Task: estimate the DFT (r2SCAN) result for orthorhombic Sr2CeO4 in Pbam.
Answer: ρ 5.51 g/cm3, E_compound − E_competing phases -36 meV atom⁻¹ and cohesive energy 6.04 eV/atom

In experiments on LiCrGe2O6 (P21/c), the volume is 10.79 Å³/atom (295 K, diffraction).
Task: estimate the r2SCAN+U result for LiCrGe2O6 in C2/c.
Answer: volume 11 Å3/atom

Q: What does DFT (r2SCAN) give for orthorhombic LuY2H4 in Immm?
A: The volume is 15 Å3/atom.

Task: estimate the PBE+U result for Mg5CoO6 in C2/m.
Answer: magnetic moment 0.0 μ_B/atom